La2ScAlO6 (R-3)
functional: DFT (r2SCAN)
volume: 12.1 Å³ per atom

orthorhombic Ga<sub>4</sub>NP<sub>2</sub>As (Pmm2), lattice parameters set to Al<sub>4</sub>NP<sub>2</sub>As values
functional: B3LYP
calculated bandgap: 1.52 eV

monoclinic La<sub>2</sub>Hf<sub>2</sub>O<sub>7</sub> (C2/m)
functional: DFT-PBEsol
polarization-averaged long-wavelength refractive index: 1.934

rhombohedral Co<sub>4</sub>P<sub>4</sub>SeS<sub>3</sub> (R3)
functional: LDA+U
hole effective mass m<sub>h</sub>* harmonically averaged over directions: 0.345 m_e
modulus of rigidity (Hill average): 139.3 GPa
E<sub>Hill</sub>: 331.4 GPa
highest zone-center phonon frequency of the computed cell: 475.4 cm⁻¹
energy relative to the composition-weighted average of CoPSe and CoPS in their P213 forms: 11.69 meV per atom
Poisson's ratio ν<sub>H</sub> in the Hill approximation: 0.189

hexagonal W<sub>3</sub>MoSe<sub>8</sub> (P-6m2), +2.4% isotropic strain within the (0001) plane
functional: r2SCAN+rVV10
lattice parameter along the a axis: 3.380 Å
lattice parameter c: 25.99 Å
crystal density: 8.258 g cm⁻³
average nearest-neighbor distance: 2.547 Å
smallest first-neighbour distance of selenium: 2.545 Å
longest Se–neighbour distance in the first coordination sphere: 2.548 Å

hexagonal Ca<sub>2</sub>Hg<sub>2</sub>SiGe (P-6m2)
functional: DFT-PBEsol
crystal density: 6.985 g cm⁻³
average nearest-neighbor distance: 2.803 Å
lattice parameter along the a axis: 4.461 Å
lattice parameter c: 8.029 Å
average distance from the Hg site to its 3 nearest neighbors: 2.576 Å

RhAs (Pnma)
functional: DFT (r2SCAN)
volume: 15.6 Å³ per atom
experimental value: volume 15.09 Å³/atom (diffraction)

MgPb4S5 (Immm)
functional: DFT (LDA)
E<sub>form</sub>: -0.76 eV/atom

HfPt8 (I4/mmm)
functional: rev-vdW-DF2
density of states N(E) averaged over approximately E<sub>F</sub> ± 0.2 eV: 0.927 states/eV per atom

tetragonal Sc<sub>2</sub>NiAl (P4/mmm), lattice parameters set to Sc<sub>2</sub>NiIn values
functional: DFT-PBEsol
remark: without LO-TO splitting
highest phonon wavenumber at q = 0 (without LO–TO splitting): 240 cm⁻¹

orthorhombic ZrPtGa<sub>2</sub> (Cmcm)
functional: MACE-MPA-0 (machine-learned potential)
modulus of rigidity (Hill average): 52.19 GPa
E<sub>Hill</sub>: 139.1 GPa
Poisson's ratio ν<sub>H</sub> in the Hill approximation: 0.333
longitudinal wave velocity of the polycrystalline aggregate: 4.488 km s⁻¹
transverse elastic wave velocity in the polycrystal: 2.247 km s⁻¹
Debye temperature derived from elastic moduli: 291.3 K

tetragonal Zr<sub>2</sub>Si<sub>2</sub>TeSe (P4mm), +1% isotropic strain within the (110) plane
functional: hybrid DFT (HSE06)
calculated bandgap: 0.00 eV